DFT results

clean Si(100)-p(2×2) surface with asymmetric dimers, N atom (bonded to 3 H, and to Si of the surface) of intact adsorbed NH3, coverage 0.85 per nm²; PBEsol ΔSCF on r2SCAN+rVV10 geometries (remark: not checked against measurements); XPS chemical shift of N 1s vs. N bonded to 3 H in NH3(g): 1.17 eV
atomic O adsorbed on Ir(111) precovered with 1.9 (MeCp) per nm², 1.61 nm² cell; rev-vdW-DF2; net QTAIM charge on the adsorbate: -0.83 e; change in surface work function after adsorption: 0.06 eV; ω_max of the adsorbate (harmonic): 481 1/cm
clean (110) surface of tungsten, HfCl4 adsorbed on a full inhibitor layer of trichloro(propyl)silane (bound by Si(nPr)Cl3 → SiC3H7* + 3 Cl*; 1.3 per nm²), 1.48 nm² cell; rev-vdW-DF2//r2SCAN+rVV10 (remark: not checked against measurements); non-dissociative adsorption energy (negative if bound): -0.86 eV
(101)-oriented α-cristobalite SiO2 with surface concentrations of 2.4 × 10¹⁴ OSi(CH3)3/cm² and 2.4 × 10¹⁴ OH/cm², C atom (in C2H4O; bonded to 3 H and C) of reacted MeCHO (turned into C3H7O (with CH3 from the slab, on Si)), coverage 0.61 per nm²; r2SCAN ΔSCF on r2SCAN+rVV10 geometries (remark: its lab check passed, but had no case like this; one of several forms of this termination; other products may be lower); C 1s binding energy (referenced to the vacuum level of the adsorbate-free surface, calibrated to one measured line): 289.94 eV
elementary step Al(C2H5)3I* + * → Al(C2H5)3* + I* on θ-CuAl2(001) with Al termination; harmonic transition-state theory on rev-vdW-DF2 (remark: this method missed its lab check on barriers; only an estimate, as no saddle converged); log₁₀ of the forward rate constant kf (s⁻¹) at 200 °C: 7.7; log₁₀ of the forward rate constant kf (s⁻¹) at 300 °C: 8.5; log₁₀ of the forward rate constant kf (s⁻¹) at 400 °C: 9.1; lg(k_rev/s⁻¹) at 300 °C, site-normalised, unit coverages: 7.4
gas-phase dissociation Rh(MeCp)(C2H4) → Rh(C2H4) + MeCp; PBE0-D3(BJ)//ωB97X-D3(BJ) (remark: not checked against measurements); BDE at 0 K: 3.14 eV
silylation channel of the gas-phase Co(CH2CHCH2)(CO)3 + Si2H6 reaction leading to Co(SiH3)(CO)3 + SiH3CH2CHCH2; r2SCAN-D4//ωB97X-D3(BJ) (remark: not checked against measurements); molar reaction enthalpy ΔrH at T = 298 K: 58.8 kJ/mol
sphalerite (zinc sulfide), oxygen interstitial (O_{i}), in the lowest form on its migration path; hybrid DFT (HSE06) (remark: not checked against measurements); elastic dipole P at charge -2, Fermi level at the valence band maximum, with Pij = P δij (positive for expansion of the host): 5.6 eV
gas-phase dissociation GaCl2(Me-amd)⁻ (rearranged) → GaCl2 + Me-amd⁻, Me-amd: N,N'-dimethylacetamidinato; ωB97M-V//ωB97X-D3(BJ) (remark: not checked against measurements); dissociation energy at 0 K: 2.82 eV
hydroxylated wurtzite ZnO(0001), with 5.6 bridging OH per nm², MoO2Cl2 adsorbed, 1.08 nm² cell; transition-state theory on r2SCAN+rVV10 (remark: not checked against measurements; includes a rearrangement of the surface; the polar slab has an unscreened field); Arrhenius E_des for intact molecular desorption at 250 °C: 3.49 eV; log10 of the attempt frequency for molecular desorption in s⁻¹ at 250 °C: 18.2; log10(k_des/s⁻¹) for molecular desorption at 150 °C: -23.4; log10(k_des/s⁻¹) for molecular desorption at 250 °C: -15.4; log10(k_des/s⁻¹) for molecular desorption at 350 °C: -10.0; log10(k_des/s⁻¹) for molecular desorption at 450 °C: -6.2
BH2I* → BH2* + I* on Mo(111); RPBE//rev-vdW-DF2 (remark: no saddle was found on the path; a reactant or product has no intact minimum); top of the proposed energy profile, with the gas-phase reactant as the zero of energy: -0.12 eV
TiN (100), bare, reaction C6H6 → C6H5* + H* (by C-H scission, on the surface's metal atoms), 1.16 nm² cell, gas at 10 Pa; transition-state theory on r2SCAN+rVV10 (remark: this method missed its lab check on sticking probabilities; assumes that the H is carried off; its electronic state is in doubt); log10 of the net rate per site in s⁻¹ at 150 °C, ignoring competing reactions: -9.9; log10 of the net rate per site in s⁻¹ at 250 °C, ignoring competing reactions: -7.7; log10 of the net rate per site in s⁻¹ at 350 °C, ignoring competing reactions: -6.1; log10 of the net rate per site in s⁻¹ at 450 °C, ignoring competing reactions: -4.9
α-Si3N4 [P31c], Gd on Si's site, on the 6c site with 4 N neighbours at a mean 1.74 Å; DD-RSH-CAM (remark: this charge state isn't settled); shortest Gd–N bond length, q = +3: 2.26 angstrom; off-centre displacement of the Gd atom at charge +3: 2.21 angstrom; shortest Gd–N bond length, q = +1: 2.22 angstrom; off-centre displacement of the Gd atom at charge +1: 2.01 angstrom; shortest Gd–N bond length, q = -1: 2.11 angstrom; off-centre displacement of the Gd atom at charge -1: 0.20 angstrom
aqueous etching reaction in which HF acts with ethanoic acid to split the Si–N bond of Si(NH2)2(OH)-NHSiH3 (a model cluster for Si3N4), 3 further explicit waters, etchant at 1 mol/L, its parts already together, associative path; LC-ωPBE-D3(BJ)/SMD//B3LYP-D4 (remark: this method missed its lab check); Gibbs free energy change at 25 °C from the separated reactants to transition state 4 (in which 2 H transfers occur): -11.8 kJ/mol; ΔG(INT4) vs. separated reactants (adduct, 25 °C): -85.7 kJ/mol; relative Gibbs energy of transition state 5 (Si–N scission, 25 °C, separated reactants = 0): -58.0 kJ/mol; Gibbs free energy change from the separated reactants to the product complex at 25 °C: -94.0 kJ/mol
gas-phase dissociation Ga(NHMe)⁺ → Ga + NHMe⁺ (rearranged); ωB97M-V//ωB97X-D3(BJ) (remark: not checked against measurements); dissociation energy at 0 K: 1.45 eV
AlPt2 [Pnma]; optB88-vdW//rev-vdW-DF2; E_form: -0.87 eV/atom; vs experiment: AlPt2 (Pmma): formation enthalpy -264 kJ/mol (quoted from the de Boer 1988 and Pretorius 1991 compilations)
single N-for-O substitution in an amorphous oxide with cation composition In:Ga:Zn = 2:1:3, at an O site originally bonded to Ga at 1.78 Å, Zn at 1.88 Å, Zn at 1.97 Å; DD-PBE0 (remark: a learned potential made the glass; not checked against measurements, and a related check on crystals missed; one site in one model); energy of reaction of ½N2 with the oxygen vacancy of charge 0 to give a filled site of charge -1 (Fermi level at the bottom of the conduction band, negative if energetically favourable): 0.66 eV; energy of reaction of ½N2 with the oxygen vacancy of charge +2 to give a filled site of charge -1 (Fermi level at the bottom of the conduction band, negative if energetically favourable): -0.31 eV
polar orthorhombic (Pca21) Hf0.5Zr0.5O2 with Gd on 6.25% of the cation sites, Ce on 3.12% of the cation sites and compensating vacancies on 1.56% of the O sites, stress-free, one quasi-random Zr15Hf14Gd2CeO63 cell; r2SCAN+rVV10; average clamped static dielectric constant: 23.9; εa at fixed strain (static, long axis): 20.7; ε22^S (static): 25.0; ε33^S (static, polar axis c): 25.9
gas-phase dissociative ionization e⁻ + FeCp(SiH3)(CO) → FeCp(CO) + SiH3⁺ + 2 e⁻; r2SCAN-D4//ωB97X-D3(BJ) (remark: not checked against measurements); thermochemical reaction threshold ΔE(0 K): 10.45 eV
(3-aminopropyl)triethoxysilane adsorbed on bare Ru(0001), coverage 0.63 per nm², intact; vdW-DF2; shortest adsorbate–surface N–Ru distance: 2.33 angstrom
wurtzite Al0.67Sc0.33N with Gd on 8.33% of the cation sites, stress-free, one quasi-random Al28Sc16Gd4N48 cell, uniform polarization reversal through the layered hexagonal structure; r2SCAN+rVV10 (remark: 4f levels left out); volume per cation at the transition state: 23.20 Å3; (c/a)_TS: 1.262; calculated VBM–CBM gap (at the transition state): 1.49 eV
In2O3(111) (bixbyite, hydroxylated, bridging OH: 3.4 nm⁻²), surface O atom (bonded to H and 3 In; donating an H bond to S; 0.9 Å below the adsorbate-free surface's top heavy atom) beside reacted EtSH (split into C2H5S (on In) and H (on O)), coverage 0.56 per nm²; r2SCAN ΔSCF on r2SCAN+rVV10 geometries (remark: its lab check passed, but had no case like this; other products may be lower); O 1s binding energy (referenced to the vacuum level of the adsorbate-free surface, calibrated to one measured line): 535.86 eV; O 1s BE shift from the substrate signal: 1.99 eV; initial-state contribution to the substrate-referenced oxygen 1s binding-energy shift: 1.23 eV; relaxation contribution to the O 1s chemical shift with respect to the substrate peak: 0.76 eV
monolayer MoS2, after replacing 2.9 S per nm² by 2 O each, removal of one surface atom as SO(g), 1.40 nm² cell; rev-vdW-DF2//r2SCAN+rVV10 (remark: not checked against measurements; a rebuilt layer, which a real surface needn't reach; an upper bound; its electronic state is in doubt; this coverage is unstable against its neighbours, or a lower structure was missed); energy cost of removal at the easiest site found, with any ligands abstracted from the surface: 1.19 eV
a 6-layer stack of WS2 in AbA BcB CaC AbA BcB CaC stacking, sites lettered from the bottom, anions in capitals; rev-vdW-DF2 with spin-orbit coupling (remark: not checked against measurements); fraction of the CBM state localized on layer 5 from the bottom: 2 %; fraction of the CBM state localized on layer 6 from the bottom: 0.00 %
nickel monoaluminide [Pm-3m], vacancy on the nickel sublattice (V_{Ni}); RPBE + dilute-defect thermodynamics (remark: not checked against measurements); E_f,eff (low T, stoichiometric composition): 0.60 eV
Ga dangling bond (backed by three N) with added F near the interface of Al2O3 on Al0.25Ga0.75N(0001), 0.8 Å into the Al0.25Ga0.75N from interface 1, the Ga face, (0001), of Al0.25Ga0.75N against Al2O3; hybrid DFT (HSE06) (remark: one site in one model; the site was built around H, so may be tight; a lower structure may be missing; the passivant also bonds to other atoms; not checked against measurements); passivation reaction energy relative to F2 molecules, with the Fermi level at Al0.25Ga0.75N midgap (negative if exothermic): -3.54 eV; passivation reaction energy (negative if exothermic) from HF, releasing 1/2 H2 (Fermi level at mid-gap of Al0.25Ga0.75N): -0.64 eV
CF3⁺ + Sn + 2e⁻ fragmentation channel of gas-phase Sn(CF3) under electron ionization; PBE0-D3(BJ)//ωB97X-D3(BJ) (remark: not checked against measurements; an atom's spin-orbit lowering may be too small); thermochemical reaction threshold ΔE(0 K): 11.27 eV
gaseous CF2ICF2I, name: tetrafluoro-1,2-diiodoethane; binary-encounter-Bethe (BEB) theory on Hartree-Fock orbitals with an ωB97M-V threshold (remark: not checked against measurements); σ_ion (total, electron impact, 100 eV): 15.0 Å²; σ_ion (total, electron impact, 200 eV): 12.3 Å²; σ_ion (total, electron impact, 500 eV): 7.52 Å²; σ_ion (total, electron impact, 1000 eV): 4.65 Å²
gaseous NH2OH, name: hydroxylamine; ωB97X-D3(BJ); N–O interatomic distance: 1.429 angstrom; internuclear distance of the O–H bond: 0.962 angstrom; internuclear distance of the N–H bond: 1.017 angstrom
isolated neutral Tc–Cd atom pair, lowest electronic state found, relative to the separate atoms; scalar-relativistic CCSD(T) (remark: not checked against measurements); interatomic potential energy U(r) at r = 0.9 Å: 349.7 eV; interatomic potential energy U(r) at r = 1 Å: 219.8 eV; interatomic potential energy U(r) at r = 1.1 Å: 142.8 eV; interatomic potential energy U(r) at r = 1.2 Å: 94.97 eV; interatomic potential energy U(r) at r = 1.3 Å: 63.97 eV; interatomic potential energy U(r) at r = 1.5 Å: 30.05 eV
bare NiSi(010), in the setting Pnma, whose b is the shortest axis, reaction HfCl4 → HfCl3* + Cl* at a full inhibitor layer of (dimethylamino)trimethylsilane (bound by SiMe3(NMe2) → SiC5H14N* + ½ H2; 0.9 per nm²), 1.13 nm² cell, gas at 10 Pa; transition-state theory on rev-vdW-DF2//r2SCAN+rVV10 (remark: not checked against measurements; the product can fall back, so it assumes a further step that takes 1 s; the slab has a lower form; with estimated vibrations); log10 of the net rate per site in s⁻¹ at 150 °C, ignoring competing reactions: -0.8; log10 of the net rate per site in s⁻¹ at 250 °C, ignoring competing reactions: -1.6; log10 of the net rate per site in s⁻¹ at 350 °C, ignoring competing reactions: -3.4
reaction Rh(MeCp)(chd)(g) + 33/2 H2(g) → Rh(s) + 12 CH4(g), chd: 1,3-cyclohexadiene; CCSD(T) with measured sublimation enthalpies; heat of reaction at 298 K (ΔH): -11.52 eV